First-principles data

Ga3MgY (space group I-4m2) by r2SCAN → V/N 19.7 Å^3/atom
Sr3Al2Ge4 (space group C2/m) by r2SCAN → V/N 24.6 Å^3/atom
GeO4Ti (space group Cmmm) by r2SCAN → V/N 9.9 Å^3/atom
SiSnTe2 (space group Pm) by r2SCAN+rVV10 → V/N 29.5 Å^3/atom
Mg2O8Sn3 (space group P63mc) by r2SCAN → V/N 12.1 Å^3/atom
Ir8V (space group I4/mmm) by r2SCAN+rVV10 → V/N 13.9 Å^3/atom
Ag4Au3Ga (space group I4/mmm) by r2SCAN+rVV10 → V/N 16.9 Å^3/atom
Ge2LaTc2 (space group C2/m) by r2SCAN → V/N 19.4 Å^3/atom
TiCoGe (space group P-62m) by r2SCAN → V/N 13.7 Å^3/atom
Be5Fe (space group F-43m) by r2SCAN → V/N 8.4 Å^3/atom
Tm3Fe2Ge3 (space group Cmcm) by r2SCAN → V/N 18.8 Å^3/atom
O3Tl2 (space group Ia-3), ISPIN = 1 by r2SCANh → V/N 14.7 Å^3/atom; vs lab value: O3Tl2 (Ia-3): volume 14.61 Å³/atom (diffraction)